Compound, Space group, System, Method, Remark, Result, experiment
Bi4Sb2Se4Te5, P1, "P substituting for Sb (next to 4 Se and 2 Te), 1 in 4", r2SCAN+D3(BJ), -, lattice constant a 4.241 Å; lattice constant b 10.57 Å; lattice constant c 11.13 Å; mean distance from the doped site to its 6 nearest neighbours 2.857 Å; change in volume per atom -0.813 %, -
M-yttrium orthotantalate, -, "Ba_{Ta} center, 1 in 4", DD-RSH-CAM, -, theoretical widest gap near the Fermi level 1.968 eV; theoretical gap between filled and empty levels 0.988 eV; net spin moment of the cell 3 μB; largest spin moment on one atom 0.693 μB, "undoped YTaO4 (C2/c): optical gap = 5.0 eV (single crystal, absorption edge from Tauc plots of polarized transmittance)"
B11 AgTi(101) slab, "P4/nmm, tetragonal", 8.1 Å film, r²SCAN, -, mean distance to the nearest neighbour 2.800 Å; distance between the film's outermost nuclei 7.496 Å; shortest distance between two atoms 2.713 Å, -
Al₂Ag₂Se₃Te, "C2, monoclinic", "Co_{Al} center, 12.5% Co", DD-r2SCANH, "doubtful: the moment doesn't fit the electron count, so bands are partly filled on this k-mesh", theoretical widest gap near the Fermi level 1.722 eV; theoretical gap between filled and empty levels 0.000 eV; net spin moment of the cell 2.5 μB; largest spin moment on one atom 2.425 μB, -
Fe₂UCSi(100) slab, "Cmcm, orthorhombic", 7.3 Å film, LDA, doubtful: it includes the strain energy of another functional's geometry, surface energy 2.98 J/m2, -
PtMo₂Ti₃(010) slab, "Cmmm, orthorhombic", 6.6 Å film, r2SCAN+SOC, doubtful: it includes the strain energy of another functional's geometry, surface energy 2.27 J/m2, -
ordered Ta₀.₈Nb₀.₂Mo, "P4/mmm, tetragonal", -, r²SCAN, -, theoretical band gap 0.00 eV, -
GaAuBrI₃, "P1, triclinic", -, HSE06+D3(BJ), -, theoretical band gap 2.98 eV, -